Simulation summary

With PET-OMat-S (machine-learned potential), we obtain for Mo6CuAg (Pm-3) a frequency of the lowest Γ-point optical mode (negative values denote imaginary frequencies) of 51.58 cm-1.
Calculations on AgCuLa2Mg2P4 (Cm, No. 8) with PBEsol yield a frequency of the lowest Γ-point optical mode (negative values denote imaginary frequencies) of 80.33 cm-1.
Calculations on rock-salt ScS (Fm-3m) (-1.5% uniaxial strain along [001]) with r2SCAN yield a frequency of the lowest Γ-point optical mode (negative values denote imaginary frequencies) of 311.4 cm-1.
Calculations on cupric oxide (P42/mmc, No. 131) ((100) plane strained biaxially by +4.5%) with PET-MAD-S 1.6 (machine-learned potential) yield a frequency of the lowest Γ-point optical mode (negative values denote imaginary frequencies) of 167.2 cm-1.
Calculations on Hf2Ge (I4/mcm, No. 140) ((001) plane strained biaxially by -3%) with rev-vdW-DF2 yield a frequency of the lowest Γ-point optical mode (negative values denote imaginary frequencies) of 100.2 cm-1.
Calculations on Rb3AuC4N4 (R3c) with HSE06 (remark: doubtful: the cell isn't fully relaxed) yield a frequency of the lowest Γ-point optical mode (negative values denote imaginary frequencies) of 30.35 cm-1.
Calculations on TiCs2Br4Cl2 (I4/mmm, No. 139) with PET-OMat-S (machine-learned potential) yield a frequency of the lowest Γ-point optical mode (negative values denote imaginary frequencies) of 22.58 cm-1.
With HSE06, we obtain for WZrO4 (Pc, No. 7) a frequency of the lowest Γ-point optical mode (negative values denote imaginary frequencies) of 114.6 cm-1.
With PBEsol, we obtain for ZrTiAs (I4/mmm) (at 5 GPa) a frequency of the lowest Γ-point optical mode (negative values denote imaginary frequencies) of 123.4 cm-1.
Calculations on CuIr2Ba (R3m, No. 160) with HSE06 yield a frequency of the lowest Γ-point optical mode (negative values denote imaginary frequencies) of 49.49 cm-1.
With SevenNet-0 (machine-learned potential), we obtain for Cu2BaSe2 (P-3m1, No. 164) (in the unit cell of SrCu2Se2) a frequency of the lowest Γ-point optical mode (negative values denote imaginary frequencies) of 39.63 cm-1.
Calculations on TaZn4PN6 (Cm, No. 8) with r2SCAN yield a frequency of the lowest Γ-point optical mode (negative values denote imaginary frequencies) of 113.8 cm-1.
With PBEsol, we obtain for TlBaO6I (P312, No. 149) a frequency of the lowest Γ-point optical mode (negative values denote imaginary frequencies) of 61.47 cm-1.
Calculations on AuScSr2O6 (Fm-3m, No. 225) with r2SCAN yield a frequency of the lowest Γ-point optical mode (negative values denote imaginary frequencies) of -142.8 cm-1, a one-third of the trace of the high-frequency dielectric tensor of 5.374, a mean long-wavelength refractive index of 2.318 and a Δn (ne − no) of 0.000.
Calculations on AlPt2La2 (Immm, No. 71) with r2SCAN yield a frequency of the lowest Γ-point optical mode (negative values denote imaginary frequencies) of 78.54 cm-1.
In the lab, unstrained WS2 (P63/mmc) shows a thermal conductivity of 53 W/(m K) (bilayer), a thermal conductivity of 124 W/(m K) (in the basal plane, 295 K) and a thermal conductivity of 2.9 W/(m K) (along c, 295 K, frequency-domain thermoreflectance). With rev-vdW-DF2, we obtain for 2H-tungsten disulfide ((0001) plane strained biaxially by +2%) a frequency of the lowest Γ-point optical mode (negative values denote imaginary frequencies) of 25.52 cm-1, a lattice thermal conductivity (κxx + κyy + κzz)/3 at 300 K of 109.0 W m⁻¹ K⁻¹, a 300 K lattice thermal conductivity (LTC) transverse to the c axis of 161.9 W m⁻¹ K⁻¹, a c-axis κ_lat at 300 K of 3.188 W m⁻¹ K⁻¹ and a mean phonon thermal conductivity κph at 300 K, excluding phonon-isotope scattering of 149.1 W m⁻¹ K⁻¹.
With HSE06+D3(BJ), we obtain for Sn2NbS6 (R-3, No. 148) a frequency of the lowest Γ-point optical mode (negative values denote imaginary frequencies) of -80.26 cm-1.
With PET-MAD-S 1.6 (machine-learned potential), we obtain for Si5C4Ge (I-4, No. 82) a frequency of the lowest Γ-point optical mode (negative values denote imaginary frequencies) of 245.7 cm-1, a lattice thermal conductivity (κxx + κyy + κzz)/3 at 300 K of 124.7 W m⁻¹ K⁻¹, a 300 K lattice thermal conductivity (LTC) transverse to the c axis of 128.6 W m⁻¹ K⁻¹, a c-axis κ_lat at 300 K of 116.8 W m⁻¹ K⁻¹ and a mean phonon thermal conductivity κph at 300 K, excluding phonon-isotope scattering of 148.3 W m⁻¹ K⁻¹.
Calculations on Al4MgSr (P6/mmm, No. 191) ([11-20] axis strained uniaxially by -2%) with PET-MAD-S 1.6 (machine-learned potential) yield a frequency of the lowest Γ-point optical mode (negative values denote imaginary frequencies) of 98.55 cm-1.
Calculations on PbGeO4 (I-4m2, No. 119) with PBEsol yield a frequency of the lowest Γ-point optical mode (negative values denote imaginary frequencies) of 66.98 cm-1.
Calculations on AuAg2Pt3Ca3Sr3 (C2, No. 5) (under biaxial strain of +2.4% in the (100) plane, other dimensions fixed) with PBEsol yield a frequency of the lowest Γ-point optical mode (negative values denote imaginary frequencies) of 48.14 cm-1.
With PET-OMat-S (machine-learned potential), we obtain for SnMn2ZnO6 (R3, No. 146) a frequency of the lowest Γ-point optical mode (negative values denote imaginary frequencies) of 113.1 cm-1.
With PET-OMat-S (machine-learned potential), we obtain for NiTiAs (P63/mmc, No. 194) a frequency of the lowest Γ-point optical mode (negative values denote imaginary frequencies) of -135.2 cm-1.
With rev-vdW-DF2, we obtain for ZrSn2S2Se4 (C2/m) a frequency of the lowest Γ-point optical mode (negative values denote imaginary frequencies) of 16.44 cm-1.
With PBEsol, we obtain for MAX-phase GaV2C ([11-20] axis strained uniaxially by +1.2%) a frequency of the lowest Γ-point optical mode (negative values denote imaginary frequencies) of 99.30 cm-1.
With PET-MAD-S 1.6 (machine-learned potential), we obtain for SnBePbMgTe4 (P2/m, No. 10) a frequency of the lowest Γ-point optical mode (negative values denote imaginary frequencies) of -141.4 cm-1.
With PBEsol, we obtain for Co2IrTi (P4/mmm, No. 123) a frequency of the lowest Γ-point optical mode (negative values denote imaginary frequencies) of 168.2 cm-1, a phonon contribution to the basal-plane electrical resistivity at 300 K of 17.88 μΩ-cm, a phonon-limited resistivity along the c axis at 300 K of 13.00 μΩ-cm, an electron-phonon coupling parameter of 0.399 and a 300 K electron mean free path of 5.172 nm.
Calculations on wurtzite MgSe (P63mc) with PET-OMat-S+D3(BJ) (machine-learned potential) yield a frequency of the lowest Γ-point optical mode (negative values denote imaginary frequencies) of 50.87 cm-1.
Calculations on Zn4Cd3S7 (R3m, No. 160) with SevenNet-l3i5 (machine-learned potential) yield a frequency of the lowest Γ-point optical mode (negative values denote imaginary frequencies) of 24.83 cm-1.
With PBEsol, we obtain for ZnHgCd2Se3S (Pmm2, No. 25) ((001) plane strained biaxially by +1.2%) a frequency of the lowest Γ-point optical mode (negative values denote imaginary frequencies) of 25.88 cm-1.
With MACE-MPA-0 (machine-learned potential), we obtain for LuY3B4 (Cm, No. 8) ((001) plane strained biaxially by +0.8%) a frequency of the lowest Γ-point optical mode (negative values denote imaginary frequencies) of 80.70 cm-1.
With PBEsol, we obtain for Ba5Te3SSe (Cm, No. 8) a frequency of the lowest Γ-point optical mode (negative values denote imaginary frequencies) of 45.62 cm-1.